| compound | symmetry | system | theory | remark | result | measured |
|---|---|---|---|---|---|---|
| tetragonal TiTaNbC3(110) surface | No. 107 | 8.8 Å film | DFT (PBE) | doubtful: it includes the strain energy of another functional's geometry | surface formation energy 1.5 J/m² | - |
| NbS2 | - | sheet | DFT (PBE) | - | electronic DOS in a window of about ±0.4 eV centered on the Fermi energy 0.528 states/eV per atom | - |
| monoclinic HfSn2S4Se2 | No. 8 | two-dimensional structure, 2 layers | optB88-vdW | doubtful | conduction band minimum below the vacuum level 6.2 eV | - |
| HfTiSi4 | P21/m | neutral Hf vacancy, 24-atom cell, from the pure elements | WC | doubtful: it includes the strain energy of another functional's geometry | formation energy 3.3 eV | - |
| orthorhombic TiVSi4(110) surface | No. 22 | 6.1 Å film | DFT (PBEsol) | doubtful: it includes the strain energy of another functional's geometry | surface formation energy 2.6 J/m² | - |
| rhombohedral Ta3CN2 | No. 155 | oxygen substituting for nitrogen, 1 in 8 | DFT (PBE) | - | unit-cell edge length a 5.164 angstrom; lattice constant c 8.694 angstrom; mean distance between the dopant and its 6 nearest neighbours 2.279 angstrom; volume change per atom 0.171 % | - |
| FeB-type TiSi | Pnma | (001) surface, 4.9 Å film | DFT (PBE) | - | surface formation energy 2.4 J/m² | - |
| rhombohedral Sc2InGaO6 | No. 146 | - | DFT (PBEsol) | - | atomic volume 11 A^3/atom | - |
| Al2GaAs3 | Cmc21 | - | GFN1-xTB (tight binding) | - | arithmetic mean of the Voigt and Reuss shear moduli 29.33 GPa; VRH Young's modulus 76.23 GPa; highest zone-center phonon frequency of the computed cell 334.3 cm⁻¹; energy of mixing ΔE_mix (reference states: GaAs and AlAs, both in space group P63mc) -26.32 meV atom⁻¹ | - |
| hexagonal NbW2SnS8 | No. 187 | neutral sulfur monovacancy (site 1 of 4), 36-atom cell, from the pure elements | rev-vdW-DF2 | - | formation energy 3.9 eV | - |
| rhombohedral Hf5C2N3(100) surface | No. 166 | 5.6 Å film | DFT (PBE) | - | surface formation energy 3.4 J/m² | - |
| tetragonal Ti2NbN3 | No. 139 | - | DFT (PBE) | doubtful: it includes the strain energy of another functional's geometry | ΔE_f -1.4 eV atom⁻¹ | - |
| SiAs | - | two-dimensional structure | WC | - | electron band mass 0.25 mₑ | - |
| NbWSe4 | P-3m1 | P substituting for Se (site 4 of 4), 1 in 24 | PBE+D3(BJ) | - | unit-cell edge length a 3.343 angstrom; lattice constant c 25.25 angstrom; mean distance between the dopant and its 3 nearest neighbours 2.436 angstrom; volume change per atom -0.432 % | - |
| orthorhombic Ge2TeSe | No. 26 | two-dimensional structure, 3 layers | DFT-LDA | doubtful | electron band mass 0.18 mₑ | - |
| rhombohedral In4AlP3Sb2(11-20) surface | No. 160 | 8.6 Å film | PBE0 | - | calculated lowest direct bandgap 2.334 eV | - |
| InTe | R3m | - | vdW-DF-cx | doubtful: the gap is so narrow that the bands may be inverted | directionally averaged hole effective mass (harmonic mean) 0.070 mₑ | InTe (tetragonal, I4/mcm): hole mass = 0.26 m_e |
| delafossite YCuO2 | No. 166 | lead substituting for copper, 1 in 7 | DFT (PBE) | doubtful: it includes the strain energy of another functional's geometry | substitution energy E_sub 1.2 eV | - |
| rhombohedral PbSnSSe | No. 160 | gallium substituting for tin, 1 in 7 | PET-OMat-S (machine-learned potential) | - | substitution energy E_sub 0.4 eV | - |
| tetragonal Ni5Zn2Al3 | No. 123 | - | DFT (PBE) | - | unit-cell edge length a 2.864 angstrom; lattice constant c 14.77 angstrom | - |
| L21 NbRu2Al | - | titanium substituting for niobium, 1 in 8 | DFT (PBEsol) | doubtful | electronic DOS in a window of about ±0.4 eV centered on the Fermi energy 0.186 states/eV per atom | - |
| MgC2 | I4/mmm | P substituting for C, 1 in 16 | DFT (PBE) | - | substitution energy E_sub 1.4 eV | - |
| trigonal MgSiN2(11-20) surface | No. 156 | 4.7 Å film | PBE0@PBE | - | valence band maximum below the vacuum level 6.4 eV | - |
| tetragonal CoPtNi(110) surface | No. 107 | 9.3 Å film | DFT (PBEsol) | - | vacuum work function 5.2 eV | - |
| orthorhombic Cd5Se3Te2 | No. 44 | - | PBEsol+D3(BJ) | - | calculated lowest direct bandgap 0.262 eV | CdSe0.6Te0.4 (hexagonal, P63mc): band gap = 1.55 eV (film, optical absorption) |
| ScNbSi2 | Pmc21 | (010) surface, 15.6 Å film | PET-OMAD-S (machine-learned potential) | - | surface formation energy 1.9 J/m² | - |
| alpha-quartz SiO2 | No. 154 | aluminum substituting for silicon, 1 in 9 | SCAN | - | calculated largest gap near E_F 6.062 eV; calculated E_gap (HOMO-LUMO) 0.000 eV | undoped SiO2 (quartz, P3121): band gap = 9.0 eV (approximate) |
| TaGe2 | Fddd | (001) surface, 11.1 Å film | DFT (PBE) | - | vacuum work function 4.3 eV | - |
| A-type Lu2O3(0001) surface | - | 17.3 Å film | DFT (PBE) | - | conduction band minimum below the vacuum level 2.7 eV | Lu2O3 (Ia-3): electron affinity = 2 eV |
| CoAgCu2 | P4/mmm | (110) surface, 5.7 Å film | EAM (force field) | - | surface formation energy 1.4 J/m² | - |
| trigonal W4S7Te | No. 156 | scandium substituting for tungsten (site 4 of 4), 1 in 12 | DFT (PBEsol) | - | calculated E_gap (HOMO-LUMO) 0.000 eV | - |
| alpha-NbPd3(100) surface | - | 5.8 Å film | DFT (PBEsol) | - | average nearest-neighbor distance 2.682 angstrom; z_max − z_min of the slab's atomic positions 3.880 angstrom; smallest interatomic separation 2.652 angstrom | - |